formula & symmetry & case & experiment & theory & remark & result \\
\hline
YAl2N3 & P2_1/m & carbon atom occupying a nitrogen lattice site (next to 3 Al and 3 Y), 1 out of 12 & - & GGA-PBEsol & - & theoretical widest band gap in the vicinity of the Fermi level 1.059 eV; theoretical E_LUMO − E_HOMO 0.000 eV \\
zinc-blende NbN & - & (110) slab, t_film = 8.4 Å & - & DFT-LDA & doubtful: it includes the strain energy of another functional's geometry & E_surf 1.56 J/m² \\
TaAsBr & R3m & - & - & DFT-LDA & doubtful: it includes the strain energy of another functional's geometry & formation enthalpy -0.50 eV atom⁻¹ \\
Al15SnSe12S4 & P3m1 & - & - & rVV10 & - & theoretical widest band gap in the vicinity of the Fermi level 0.996 eV; theoretical E_LUMO − E_HOMO 0.000 eV \\
rhombohedral LaOF & - & (0001) slab, t_film = 20.1 Å & - & HSE06@PBE & - & theoretical VBM–CBM gap 5.97 eV \\
AgSe & F-43m & (110) slab, t_film = 14.8 Å & - & PW91 & doubtful: it includes the strain energy of another functional's geometry & E_surf 0.26 J/m² \\
HfNF & Pmn2_1 & - & - & SevenNet-0 (machine-learned potential) & - & formation enthalpy -2.50 eV atom⁻¹ \\
YAu4Ag & F-43m & - & - & GGA-PBEsol & - & cell length a 7.693 Å \\
4H-GaSe & - & - & GaSe (phase not stated): formation enthalpy -35 kcal/mol (298 K, combustion calorimetry) & DFT-LDA & doubtful: it includes the strain energy of another functional's geometry & formation enthalpy -0.53 eV atom⁻¹ \\
ordered Ga0.75Al0.25N & Cm & (010) slab, t_film = 7.9 Å & - & DFT-LDA & - & E_vac − E_VBM 6.10 eV \\
AgAl & P-6m2 & - & - & MACE-MPA-0 (machine-learned potential) & - & formation enthalpy -0.05 eV atom⁻¹ \\
AlSb & Cmc2_1 & magnesium atom occupying an aluminum lattice site, (11-20)-oriented, in-plane biaxial strain of +0.5%, 1 of 16 sites doped & - & GGA-PBEsol & - & cell length a 4.333 Å; b lattice parameter 7.570 Å; lattice constant c 7.196 Å; average of the 4 shortest interatomic distances from the doping site 2.767 Å; change in average atomic volume -0.025 % \\
YSc3O6 & R3 & neutral vacant yttrium site, 40-atom supercell, referenced to the pure elements & - & GGA-PBEsol & - & formation energy E_f 12.51 eV \\
BiSbSTe2 & R3m & 2D slab, 2-layer & - & DFT-LDA & - & cleaving energy 0.38 J/m² \\
2H-SiC & P6_3mc & (10-10) slab, 13.3-Å-thick slab passivated with hydrogen & - & HSE06@PBE & - & E_vac − E_VBM 5.51 eV \\
SnPb3S2Se2 & - & 2D slab & - & HSE06@PBE & doubtful & conduction band minimum below the vacuum level 2.88 eV \\
ordered Sn0.5Ge0.5O2 & P-42_1m & (100) slab, t_film = 4.7 Å & - & PBE0@PBE & - & theoretical VBM–CBM gap 4.63 eV \\
ordered GeS0.5Se1.5 & P3m1 & antimony atom occupying a selenium lattice site (site 1 of 3), 1 out of 12 & - & r²SCAN & doubtful: it includes the strain energy of another functional's geometry & substitutional energy 0.68 eV \\
Mo3Re & P4/mmm & neutral vacant molybdenum site (next to 8 Mo), supercell size: 32 atoms, chemical potential limit: Re-rich & - & r²SCAN & - & formation energy E_f 2.32 eV \\
ScVSi2 & Pmn2_1 & (100) slab, t_film = 3.6 Å & - & rSCAN & - & E_vac − E_VBM 4.31 eV \\
CrCl3 & C2/m & 2D slab, layer count 1 & - & vdW-DF & - & E_vac − E_VBM 6.94 eV \\
RbNaS3 & Cmc2_1 & - & - & MACE-MPA-0+D3(BJ) (machine-learned potential) & - & formation enthalpy -0.87 eV atom⁻¹ \\
YTaO4 & P2_1 & (100) slab, t_film = 10.2 Å & - & GGA-PBEsol & - & E_vac − E_VBM 6.82 eV \\
MoSeTe & P6_3mc & 2D slab, layer count 1 & - & HSE06@PBE & - & theoretical VBM–CBM gap 1.84 eV \\
cubic CsPbF3 & - & - & a = 4.803 Å (298 K, neutron powder diffraction), density 6 g/cm³ & GGA-PBE & - & cell length a 4.896 Å; mass density 5.617 g cm⁻³; mean nearest-neighbour distance 2.651 Å; average distance between Pb and its 6 nearest neighbours 2.448 Å \\
Sb2Se2Te & R-3m & - & - & HSEsol & - & theoretical minimum direct band gap 0.357 eV \\
ordered BaZr0.5Ti0.5O3 & P4/mmm & - & BaZr0.5Ti0.5O3 (alloy, Pm-3m): band gap 3.3 eV (diffuse reflectance) & GGA-PBEsol & - & theoretical VBM–CBM gap 2.21 eV \\
Cd2SbPS6 & - & neutral vacant sulfur site (3-fold site) in a sheet, 30-atom supercell, referenced to the pure elements & - & GGA-PBE & doubtful: it includes the strain energy of another functional's geometry & formation energy E_f -0.36 eV \\
BiTeI & P3m1 & sheet, 1 layer & - & DFT-LDA & doubtful & conduction band minimum below the vacuum level 4.51 eV \\
CuAl & P4/mmm & - & CuAl (C2/m): volume 14.03 Å³/atom (diffraction) & EAM (force field) & doubtful: it relaxed to a cell whose proportions differ from the given one's by over 8% & average volume per atom 12.6 A^3/atom \\
ordered Hf0.75Zr0.25C & Cmmm & neutral vacant carbon site (next to 4 Hf and 2 Zr), supercell of 32 atoms & - & GGA-PBEsol & - & mean outward relaxation of the nearest neighbours around the defect 0.074 Å; maximum host-atom displacement 0.096 Å \\
GaSb-I & - & (110) slab, t_film = 6.4 Å & ionisation energy 4.79 eV (single crystal, (110) face, 1x1 surface) & HSE & - & E_vac − E_VBM 4.88 eV \\